{"formula": "SrCuSn3", "sg": "I4mm", "xc": "DFT (r2SCAN)", "ΔHf [eV/atom]": -0.34}
{"formula": "NdAgTi₂O₆", "sg": "No. 155", "xc": "DFT (r2SCAN)", "cell volume per atom [A^3/atom]": 11.5}
{"formula": "Cs2U2O7", "sg": "C2/m", "xc": "DFT (r2SCAN)", "cell volume per atom [A^3/atom]": 19.9}
{"formula": "K₂AgPBr₆", "sg": "No. 148", "xc": "r2SCAN+rVV10", "cell volume per atom [A^3/atom]": 29.1}
{"formula": "ordered Hf₀.₅Ti₀.₅O₂", "sg": "No. 15", "xc": "DFT (r2SCAN)", "ρ [g cm⁻³]": 7.66, "energy relative to competing phases [meV per atom]": 6, "cohesive energy per atom [eV/atom]": 7.29, "measured": "Hf0.5Ti0.5O2 (Pbcn): density = 7.21 g/cm³"}
{"formula": "RuAl₃", "sg": "No. 223", "xc": "the learned potential PET-MAD, at its own relaxed structure and not DFT's", "volume after relaxation with a machine learning potential [A^3/atom]": 14.32, "formation energy ΔEf with structures relaxed and evaluated by a machine-learned interatomic potential [eV/atom]": -0.455, "formation energy with respect to competing phases, with relaxations and energies from the same ML interatomic potential [meV per atom]": 158}
{"formula": "LiCu₅Be(BF₄)F₁₂", "sg": "No. 2", "xc": "r2SCAN+rVV10", "cell volume per atom [A^3/atom]": 10.8}
{"formula": "BaZnPF", "sg": "No. 129", "xc": "DFT (r2SCAN)", "cell volume per atom [A^3/atom]": 20.4, "measured": "volume = 20.42 Å³/atom (293 K, diffraction)"}
{"formula": "CaSnS₂", "sg": "No. 129", "xc": "vdW-DF3-opt2", "cell volume per atom [A^3/atom]": 23.7}
{"formula": "TiNbMo₄", "sg": "No. 123", "case": "wavelength: 633, thickness: 10", "xc": "PBEsol, from the optical spectrum", "plasma frequency of the conduction electrons [eV]": 6.74}
{"formula": "LaAgO2", "sg": "P21/c", "xc": "hybrid DFT (HSE06)", "computed direct gap Eg^dir [eV]": 2.61}
{"formula": "RbBe₂Sb₂", "sg": "No. 139", "xc": "r2SCAN+rVV10", "cell volume per atom [A^3/atom]": 24.5}
{"formula": "B2 LiAl", "xc": "DFT (PBEsol)", "cell volume per atom [A^3/atom]": 15.2}
{"formula": "CsF3", "sg": "R-3m", "xc": "r2SCAN with independent particles and HSE06's gap, at 589 nm", "Δn at 589 nm (for hν < direct Eg)": 1.175, "refractive index n at 589 nm (below the direct band gap)": 1.90}
{"formula": "Ga2S3", "sg": "C2", "xc": "r2SCAN+rVV10", "net spin moment [μB per atom]": 0.00}
{"formula": "NaReP2", "sg": "P63/mmc", "xc": "r2SCAN+rVV10 with independent particles and G0W0's gap, at 1064 nm", "Δn at 1064 nm (for hν < direct Eg)": 1.090, "refractive index n at 1064 nm (below the direct band gap)": 3.91}
{"formula": "Cs₈Hf₄AsF₂₁", "sg": "No. 156", "xc": "PBE0", "computed direct gap Eg^dir [eV]": 3.67, "ρ [g cm⁻³]": 4.93}
{"formula": "C15 CaPd₂", "xc": "isotropic Eliashberg theory in PBEsol", "superconducting transition temperature from isotropic Eliashberg theory [K]": 0.0}
{"formula": "AgBiSeBr2", "sg": "Cmcm", "xc": "r2SCAN+D4", "net spin moment [μB per atom]": 0.00}
{"formula": "PbSi2O6", "sg": "C2", "xc": "r2SCAN, averaged at 300 K", "average effective mass of holes [m_e]": 3.91}
{"formula": "CaTi₂S₄", "sg": "No. 2", "xc": "DFT (r2SCAN)", "cell volume per atom [A^3/atom]": 20.3}
{"formula": "LaFeRuGe₂", "sg": "No. 119", "xc": "DFT (r2SCAN)", "largest atom-resolved magnetic moment [Bohr magnetons]": 2.77, "magnetisation μ0M [T]": 0.00, "magnitude of the spin polarisation of the Fermi-level density of states [%]": 0.0, "energetic preference for ferromagnetism over the lowest-lying alternative ordering [meV per magnetic atom]": -99.9}
{"formula": "Mg₂GeO₄", "sg": "No. 227", "xc": "DFT (r2SCAN)", "conduction-band density of states effective mass [m_e]": 0.35, "effective electron mass mn* in the direction of lowest mass [m_e]": 0.36, "m*e along the heaviest axis [m_e]": 0.36, "interband spacing to the next-higher band at the electron band edge [eV]": 1.49, "hole DOS mass [m_e]": 8.11, "smallest principal effective mass of holes [m_e]": 2.53}
{"formula": "NaPt", "sg": "No. 187", "xc": "DFT (r2SCAN)", "cell volume per atom [A^3/atom]": 16.5}
{"formula": "RhBr₃", "sg": "No. 12", "xc": "r2SCAN, of the electrons alone, at long wavelengths", "n_max − n_min": 0.459, "index of refraction": 2.486}
{"formula": "Ca₂N", "sg": "No. 164", "xc": "r2SCAN, for the best-conducting or the mean polarisation", "photon energy for an interband contribution of 1 to the imaginary permittivity (light polarized along the best-conducting direction or polarization-averaged) [eV]": 2.05, "first plasmon energy Ep (best-conducting or mean polarisation) [eV]": 1.51}
{"formula": "RhIrO₄", "sg": "No. 14", "xc": "DFT (r2SCAN)", "ρ [g cm⁻³]": 9.47, "cohesive energy per atom [eV/atom]": 4.96, "D(EF) [per eV per atom]": 0.528}
{"formula": "12R-PbI2", "sg": "R-3m", "xc": "r2SCAN+rVV10", "ρ [g cm⁻³]": 6.01, "energy relative to competing phases [meV per atom]": -732, "cohesive energy per atom [eV/atom]": 2.74, "measured": "PbI2 (P-3m1): density = 6.12 g/cm³, cohesive energy = 139.7 kcal/mol"}
{"formula": "RuRh2H8", "sg": "P4/mmm", "xc": "isotropic Eliashberg theory in r2SCAN", "isotropic Eliashberg Tc (r2SCAN) [K]": 0.0}
{"formula": "BaCu₂SnSe₄", "sg": "No. 40", "xc": "DFT (r2SCAN)", "ρ [g cm⁻³]": 5.43, "energy relative to competing phases [meV per atom]": -1, "cohesive energy per atom [eV/atom]": 3.78, "measured": "density = 5.501 g/cm³ (orthorhombic, calculated from X-ray cell)"}
{"formula": "NiO", "sg": "No. 225", "xc": "a learned potential, quasi-harmonic to first order, on a structure that the potential relaxed and DFT didn't", "mean linear thermal expansivity at room temperature calculated with a machine-learned force field (MLFF) [×10⁻⁶ K⁻¹]": 9.4, "mean linear thermal expansion coefficient from 300 to 1000 K predicted by a machine-learning potential [×10⁻⁶ K⁻¹]": 11.1, "Grüneisen parameter γ at room temperature (MLIP)": 1.61, "(∂P/∂T)_V at room temperature from a machine-learned interatomic potential [MPa/K]": 5.94, "lattice thermal expansion coefficient (1/a)(da/dT) at room temperature with an ML potential [×10⁻⁶ K⁻¹]": 9.4, "αb (300 K, MLIP) [×10⁻⁶ K⁻¹]": 9.4, "measured": "linear thermal expansion coefficient = 14 10⁻⁶/K; NiO (trigonal, R-3m): Grüneisen parameter = 1.391 (single crystal, 296 K, ultrasonic pulse)"}
{"formula": "LaAcBr₆", "sg": "No. 174", "xc": "r2SCAN+rVV10", "cell volume per atom [A^3/atom]": 32.1}